When a (10-10) slab of MgScAu2 intermetallic (P63/mmc, hexagonal) (d_slab = 11.8 Å) is calculated with DFT (PBEsol), the calculated band gap is 0.00 eV.
When IrSiTe (P21/c, monoclinic) is calculated with DFT (PBEsol), the calculated band gap is 0.97 eV.
When the platinum bismuth telluride Pt3Bi4Te2 (P31m, trigonal) is calculated with HISS, the calculated band gap is 0.00 eV.
When a (1 0 1) slab of Y5RuAg4 intermetallic (P4/mmm, tetragonal) (d_slab = 10.3 Å) is calculated with hybrid DFT (HSE06), the calculated band gap is 0.00 eV.
We ran hybrid DFT (HSE06) on the Pd8As2P(1 0 0) surface (C2/m, monoclinic) (d_slab = 13.5 Å) and found that its calculated band gap is 0.00 eV.
When a (10-10) slab of yttrium ruthenium antimonide Y6RuSb2 (P-62m, hexagonal) (d_slab = 7.0 Å) is calculated with DFT (r2SCAN), the calculated band gap is 0.00 eV.
We ran DD-RSH-CAM on Cd2SiGeP4 (I-4, tetragonal) and found that its calculated band gap is 2.00 eV.
We ran DFT (r2SCAN) on RuPd7Pt intermetallic (Imm2, orthorhombic) and found that its calculated band gap is 0.00 eV.
When the (110) surface of Heusler MgNi2In (Fm-3m) (8.6 Å film) is calculated with r2SCAN+rVV10, the calculated band gap is 0.00 eV.
When a (1 1 0) slab of thallium lead bromide TlPbBr3 (Cmcm, orthorhombic) (d_slab = 12.4 Å) is calculated with DFT (PBEsol), the calculated band gap is 2.64 eV.
When a (1 0 1) slab of MnFe2Al3 intermetallic (P4/mmm, tetragonal) (d_slab = 8.1 Å) is calculated with DFT (r2SCAN) (remark: doubtful), the calculated band gap is 0.00 eV.
We ran DFT (PBEsol) on RbTlAu2I4 (I222) and found that its calculated band gap is 2.15 eV.
We ran DFT (PBEsol) on a (10-10) slab of lead tin sulfide PbSnS2 (P-3m1, trigonal) (d_slab = 4.7 Å) and found that its calculated band gap is 0.79 eV. Experiment gives bulk PbSnS2 (Pnma) an optical gap of 1.05 eV.
When a (0 1 0) slab of AuNi3Sn3 intermetallic (Cm, monoclinic) (d_slab = 4.0 Å) is calculated with hybrid DFT (HSE06), the calculated band gap is 0.00 eV.
When the yttrium scandium nitride YScN2 (Pmmm, orthorhombic) is calculated with HSEsol, the calculated band gap is 0.90 eV.
We ran HSE12 on Pb2SeTe (P2/m, monoclinic) and found that its calculated band gap is 0.98 eV. Experiment gives PbSe0.5Te0.5 (alloy, Fm-3m) a band gap of 0.3 eV (300 K, optical gap).